rhombohedral Al4 As1 P1 Sb2 in R3m was studied in r2SCAN, where its lattice constant a equals 4.154 Å, its lattice constant c equals 40.84 Å, its density equals 3.734 g/cm³ and its mean distance to the nearest neighbour equals 2.497 Å.

CrB-type VB in Cmcm (-0.8% uniaxial strain along [010]) was studied in r2SCAN, where its lattice constant a equals 3.035 Å, its lattice constant b equals 7.941 Å, its lattice constant c equals 2.959 Å, its density equals 5.751 g/cm³, its mean distance to the nearest neighbour equals 2.005 Å and its shortest distance from V to its first shell of neighbours equals 2.223 Å. In the lab, VB (Cmcm) shows a = 3.062, b = 8.05, c = 2.973 Å (295 K, diffraction, on the paper's own axes). In the lab, unstrained VB (Cmcm) shows a density of 5.6 g/cm³.

Within r2SCAN, monoclinic Al1 Au1 S2 in C2/c (+0.75% biaxial strain in the (001) plane) is found to have a lattice constant a of 14.62 Å, a lattice constant b of 3.581 Å, a lattice constant c of 6.140 Å, a density of 6.264 g/cm³, a mean distance to the nearest neighbour of 2.344 Å and a shortest distance from Al to its first shell of neighbours of 2.377 Å.

Within r2SCAN, Fe7CoN2 in I4/mmm (remark: doubtful: two programs disagree under PBEsol) is found to have a lattice constant a of 5.404 Å.

orthorhombic Hf1 O4 Sn1 in Cmmm was studied in r2SCAN, where its lattice constant a equals 6.769 Å, its lattice constant b equals 6.819 Å, its lattice constant c equals 3.198 Å, its density equals 8.128 g/cm³ and its mean distance to the nearest neighbour equals 2.071 Å.

Within r2SCAN, monoclinic Pb1 S1 in P21/m (at 6 GPa) is found to have a lattice constant a of 5.624 Å, a lattice constant b of 3.855 Å, a lattice constant c of 9.447 Å, a density of 7.759 g/cm³, a mean distance to the nearest neighbour of 2.693 Å and a shortest distance from S to its first shell of neighbours of 2.667 Å. In experiments on Pb1 S1 (cubic, Fm-3m) at ambient pressure, the density is 7.6 g/cm³ (298 K).

monoclinic HfO2 in P21/c (+3% uniaxial strain along [001]) was studied in r2SCAN, where its lattice constant a equals 5.085 Å, its lattice constant b equals 5.097 Å, its lattice constant c equals 5.428 Å, its density equals 10.08 g/cm³, its mean distance to the nearest neighbour equals 2.059 Å and its shortest distance from O to its first shell of neighbours equals 2.025 Å. Measurements on HfO2 (P21/c) find a = 5.117, b = 5.175, c = 5.291 Å (on the paper's own axes). Measurements on unstrained HfO2 (monoclinic, baddeleyite type, P21/c) find a density of 10.108 g/cm³ (298 K, X-ray density).

rhombohedral Au3 Ge1 Sr2 in R-3m (-1.5% biaxial strain in the (0001) plane) was studied in r2SCAN, where its lattice constant a equals 5.757 Å, its lattice constant c equals 13.99 Å, its density equals 10.41 g/cm³, its mean distance to the nearest neighbour equals 3.023 Å, its shortest distance from Au to its first shell of neighbours equals 2.863 Å and its longest distance from Au to its first shell of neighbours equals 3.374 Å.